When Ti₂PbBaO₆ (space group Pmm2, #25) (-3% biaxial strain parallel to (001)) is calculated with DFT (PBEsol) (remark: doubtful), the reciprocal of the direction-averaged inverse hole effective mass is 1.361 m_0.
We ran DFT (PBE) on L10 ZnPt (+1% biaxial strain parallel to (001)) and found that its lowest zone-centre optic mode frequency (negative when imaginary) is 151.2 cm^-1.
When Ca₃SeTe₂ (space group P6̄m2, #187) is calculated with r2SCAN meta-GGA, the conduction-band effective mass is 0.51 m_0.
When ZrSiSe₄ (space group P4̄m2, #115) (under 0.5 GPa) is calculated with HSE06 hybrid DFT, the theoretical electronic band gap is 0.0 eV.
We ran PET-MAD-S 1.6 (machine-learned potential) on tantalum tetratelluride (TaTe₄) (space group P4/mcc, #124) (remark: without LO-TO splitting) and found that its top zone-centre optical mode is 168 cm^-1.
We ran SCAN on In₂LuScO₆ (space group I4̄2m, #121) (remark: doubtful: it includes the strain energy of another functional's geometry) and found that its heat of formation is -2.4 eV per atom.
We ran DFT (PBEsol) on AlGaCo₂ (space group P4/mmm, #123) (uniaxial [110] strain of +3%) and found that its volume per atom is 12 Å^3/atom.
When TiIrCoAl (space group P4mm) is calculated with r2SCAN meta-GGA (remark: doubtful), the mean carrier speed at the Fermi energy is 2.549 10⁵ m/s.
When Sn₄SeTe₃ (space group P4/mmm, #123) is calculated with PET-OMat-S (machine-learned potential), the volume per atom is 32 Å^3/atom.
We ran AM05 on BePbS₂ (space group R3̄m, #166) and found that its theoretical electronic band gap is 0.0 eV.
When strontium oxide (SrO) (space group P4/nmm, #129) is calculated with MACE-MPA-0 (machine-learned potential), the total energy with respect to the P63/mmc structure is 221.0 meV atom⁻¹.
When SnSi5 (space group P3m1) (+3.6% shear strain between [0001] and [11-20]) is calculated with DFT (PBEsol), the strain energy per atom is 3.701 meV atom⁻¹ and the shear stress is 1.531 GPa.
When indium phosphate (InPO₄) (space group P3₁21, #152) is calculated with r2SCAN meta-GGA (remark: doubtful: it includes the strain energy of another functional's geometry), the heat of formation is -2.2 eV per atom.
We ran DFT (PBEsol) on Al₄Sr (space group I4/mmm, #139) (+0.8% biaxial strain parallel to (100)) and found that its mean density of states in a window of roughly ±0.2 eV centred on E_F is 0.269 states/eV per atom, its strain energy per atom is 0.800 meV atom⁻¹ and its average of the two in-plane principal stresses (tension taken as positive) is 0.796 GPa.
We ran GFN1-xTB (tight binding) on Si₃CGe₂ (space group Imm2, #44) (uniaxial [010] strain of +1%) and found that its mean density of states in a window of roughly ±0.2 eV centred on E_F is 0.054 states/eV per atom, its strain energy per atom is 0.839 meV atom⁻¹ and its axial stress under uniaxial loading (tensile positive) is 1.468 GPa.
When PdRh₂Fe (space group P4mm, #99) is calculated with TPSS, the mean density of states in a window of roughly ±0.2 eV centred on E_F is 1.348 states/eV per atom, the mean carrier speed at the Fermi energy is 2.822 10⁵ m/s, the spin polarization near E_F is -7.53 % and the highest spin moment of any atom is 2.937 Bohr magnetons.
We ran r2SCAN meta-GGA on Ba₂SbTaO₆ (space group P4/mmm, #123) and found that its volume per atom is 15 Å^3/atom.
When MoW₂Ta (space group P2/m, #10) (uniaxial [010] strain of +1%) is calculated with SevenNet-0 (machine-learned potential), the strain energy per atom is 0.717 meV atom⁻¹ and the axial stress under uniaxial loading (tensile positive) is 1.401 GPa.
We ran DFT (PBE) on Mg3CuO4 (space group Pm-3m) (remark: without LO-TO splitting) and found that its top zone-centre optical mode is 508 cm^-1.
We ran SevenNet-0 (machine-learned potential) on Ni₂CoSi₆ (space group P3̄m1, #164) (uniaxial [0001] strain of +1.2%) and found that its volume per atom is 13 Å^3/atom.
Measurements on MnPS3 (C2/m) find an ordered moment of 4.43 μB (monoclinic layered, antiferromagnetic, for Mn, neutron powder diffraction). When manganese phosphorus trisulfide (MnPS₃) (space group C2/m, #12) is calculated with DFT-LDA, the highest spin moment of any atom is 3.988 Bohr magnetons.
When Co₃Mn (space group P4/mmm, #123) is calculated with revPBE, the volume per atom is 12 Å^3/atom.
When RuCr₂PdP₄ (space group P3̄m1, #164) is calculated with MACE-MPA-0 (machine-learned potential), the elastic constant C44 is 96.32 GPa.
We ran DFT (PBE) on Ga₃InO₆ (space group Cm, #8) (uniaxial [010] strain of +0.75%) and found that its volume per atom is 12 Å^3/atom.